Y2GeO5 (C2/c) by PET-OMAD-S (machine-learned potential) → atomic volume 13.9 Å3/atom [lab value: volume = 14.09 Å³/atom (300 K, diffraction)]
Ba3GeO5 (I4/mcm), +1.5% biaxial strain in the (001) plane by PET-OMat-S (machine-learned potential) → atomic volume 18.3 Å3/atom
Mo3NbTe8 (P-6m2) by rev-vdW-DF2 → average DOS within approximately ±0.4 eV of the Fermi level 0.281 states/eV per atom
Bi2GaZnHg (P2/m) by DFT-LDA → atomic volume 25.9 Å3/atom
A15 V3Pb (Pm-3n), -0.8% uniaxial strain along [111] by DFT (PBE) → atomic volume 15.8 Å3/atom [lab value: unstrained V3Pb (Pm-3n): volume = 15.04 Å³/atom (diffraction)]
ZnCd2S2Se (Imm2) by GLLB-SC → calculated band-gap energy 2.28 eV
A15 IrMo3 by DFT (PBEsol) → atomic volume 15.1 Å3/atom
SnGeSi4 (P3m1), -1.5% uniaxial strain along [1-100] by DFT (PBE) → avg. transverse strain ε_T 0.332 %
AlN by WC → calculated band-gap energy 3.98 eV [lab value: band gap = 6.2 eV (wurtzite, 300 K, direct)]
Pb2Cs2ClBr5 (Fmm2) by DFT (PBEsol) → formation energy from the elements -1.46 eV/atom
zinc-blende SiC, -3% uniaxial strain along [110] by DFT (PBE) → total energy per atom referenced to zero strain 14.21 meV per atom, uniaxial stress (tension positive) -14.70 GPa
CuBO2 (I-42d) by DFT (PBE) → theoretical density 5.339 g/cm3, nearest-neighbor distance averaged over all atoms 1.662 Å, unit cell dimension a 4.370 Å, lattice parameter c 6.929 Å, average distance from the Cu site to its 4 nearest neighbors 2.137 Å
Cs2Zn3N2Te (P6/mmm) by DFT (PBE) → theoretical density 4.091 g/cm3, nearest-neighbor distance averaged over all atoms 2.500 Å, unit cell dimension a 6.398 Å, lattice parameter c 7.072 Å, average distance from the Te site to its 6 nearest neighbors 3.694 Å
cubic Si3N4 by r2SCAN meta-GGA → effective mass of electrons 0.38 m₀ [lab value: Si3N4 (amorphous): electron mass = 0.5 m_e (film, approximate value)]
NbNi3Li2O8 (P63mc), -4.5% biaxial strain in the (0001) plane, other dimensions held by DFT (PBE) → calculated band-gap energy 0.00 eV
AlYBN3 (P3m1) by rev-vdW-DF2 → effective mass of electrons 0.61 m₀